Simulation summary

K4HgP2 (R-3m) | AM05 | maximum zone-centre vibrational frequency of the computational cell 333.2 cm⁻¹
(110) L10 FeNi surface, 8.7 Å film | EAM (force field) | surface energy σ 1.7 J/m^2
TiSc2N3 (Immm, orthorhombic) | PBE | calculated density 4.621 g/cm3 | average nearest-neighbor distance 2.180 Å | unit cell dimension a 3.115 Å | cell length b 4.422 Å | unit-cell edge length c 9.383 Å | mean bond length at the Ti site for 6-fold coordination 2.172 Å
CaSeO4 (I41/a) | PBE | formation energy per atom -1.5 eV/atom [experiment: CaSeO4 (phase not stated): formation enthalpy = -265.25 kcal/mol (298 K)]
NiFe7 (Cmmm, orthorhombic), neutral Fe antisite on the Ni site (Fe_{Ni}), 32-atom cell | PW91 | density of states within about 0.4 eV of the Fermi energy 1.074 states/eV per atom | spin polarization near E_F 1.93 % | total spin magnetic moment of the cell 67.45 μ_B | largest single-site spin moment (m_max) 2.357 μ_B
Al2Ru4NbTi (P4/mmm, tetragonal) | LDA (remark: doubtful) | density of states within about 0.4 eV of the Fermi energy 0.451 states/eV per atom
(110) B2 RuHf surface, 11.3 Å film | LDA | density of states within about 0.2 eV of the Fermi energy 0.598 states/eV per atom
hafnium(IV) chloride (HfCl4) (P2/c, monoclinic) | LDA (remark: doubtful: it includes the strain energy of another functional's geometry) | formation energy per atom -2.0 eV/atom [experiment: formation enthalpy = -2.056 eV/atom (298 K)]
GeSiO4 (C2221), (110) surface, 15.2 Å film | PET-MAD-S 1.6 (machine-learned potential) | surface energy σ 1.1 J/m^2
Zr2CSn MAX phase (P63/mmc), B substituting for C, 1 in 8 | SevenNet-l3i5 (machine-learned potential) | substitution energy E_sub 0.8 eV
(100) SnSi2Ge3 surface (I-4m2, tetragonal), 4.1 Å film, hydrogen-capped | HSE06 | calculated smallest valence-to-conduction band gap at the same k-point 2.196 eV
orthorhombic tridymite (silicon(IV) oxide) (C2221, orthorhombic) | PBEsol | calculated smallest valence-to-conduction band gap at the same k-point 5.630 eV [experiment: SiO2 (P42/mnm): optical gap = 8.75 eV (single crystal, 290 K, optical absorption threshold)]
Hf5CN4 (R-3m), neutral Hf vacancy (site 3 of 3), 30-atom cell | LDA | density of states within about 0.4 eV of the Fermi energy 0.235 states/eV per atom
caesium chloride (CsCl) (Pm-3m, cubic), Se replacing Cl (Se_{Cl}), 1 in 16 | LDA | unit cell dimension a 3.980 Å | average distance from the dopant site to its 8 nearest neighbors 3.502 Å | per-atom volume change ΔV/V_0 1.041 %
PtPI (P3m1, trigonal), two-dimensional structure, 2 layers | LDA | density of states within about 0.2 eV of the Fermi energy 0.434 states/eV per atom
(100) ordered Mg0.6Zn0.4O surface (C2/m, monoclinic), 13.0 Å film | LDA (remark: doubtful: it includes the strain energy of another functional's geometry) | surface energy σ 3.1 J/m^2
MoTiS2Se2 (P-6m2, hexagonal), neutral Mo antisite on the Ti site (Mo_{Ti}), 24-atom cell | r2SCAN | density of states within about 0.4 eV of the Fermi energy 0.406 states/eV per atom
Ga2PAs (P3m1), (11-20) surface, 3.9 Å film | PET-OMAD-S (machine-learned potential) | surface energy σ 0.6 J/m^2
SnHfGe2O8 (C222, orthorhombic) | PBE | calculated density 6.258 g/cm3 | average nearest-neighbor distance 1.947 Å | unit cell dimension a 5.499 Å | cell length b 10.01 Å | unit-cell edge length c 5.500 Å | mean bond length at the Sn site for 6-fold coordination 2.073 Å
platinum disulphide (PtS2) (P-3m1, trigonal), two-dimensional structure, 1 layer | LDA | electron affinity 4.8 eV
Ga3Zr (I4/mmm, tetragonal) | r2SCAN | calculated bandgap 0.0 eV
chromium disilicide (CrSi2) (I4/mmm, tetragonal), neutral Cr antisite on the Si site (Cr_{Si}), 27-atom cell, Cr-rich | r2SCAN (remark: doubtful: it includes the strain energy of another functional's geometry) | formation energy E_f 1.6 eV
(100) NbPSe surface (Immm, orthorhombic), 6.9 Å film | PBEsol | average nearest-neighbor distance 2.441 Å | film thickness (nucleus to nucleus) 5.969 Å | min. internuclear distance 2.205 Å
2H-MoS2 (P63/mmc), Fe substituting for Mo, under +1% of biaxial strain in the (0001) plane, 1 in 8 | PBE | total spin magnetic moment of the cell 2.001 μ_B | largest single-site spin moment (m_max) 1.899 μ_B
beta-FeB (Pnma) | r2SCAN | total magnetic moment per atom 0.9 μ_B/atom [experiment: saturation moment per atom = 0.56 μB (FeB type, bulk magnetic measurements)]
Si2GeO6 (C2, monoclinic) | HSE06@PBE | calculated bandgap 6.7 eV
nickel thiogallate (NiGa2S4), neutral S monovacancy (V_{S}) (4-fold site) in a sheet, 28-atom cell | r2SCAN (remark: doubtful: the moment doesn't fit the electron count, so bands are partly filled on this k-mesh) | total spin magnetic moment of the cell 7.778 μ_B | largest single-site spin moment (m_max) 1.389 μ_B
(100) GaNi2Sb surface (Pmn21, orthorhombic), 3.6 Å film | PBEsol | E_vac − E_F 4.5 eV
CoNi3Si8 (Pmmm) | PBE | unit cell dimension a 3.824 Å | cell length b 5.406 Å | unit-cell edge length c 7.648 Å
zinc-blende GeC (F-43m), P substituting for C, 25% P | HSEsol | calculated occupied-unoccupied gap 0.000 eV
(11-20) Be2CaAs2 surface (P-3m1, trigonal), 5.7 Å film | HSE06 | electron affinity 3.2 eV
(010) Sn8CuAu surface (C222, orthorhombic), 11.8 Å film | PBE+rVV10L (remark: doubtful: it includes the strain energy of another functional's geometry) | surface energy σ 0.5 J/m^2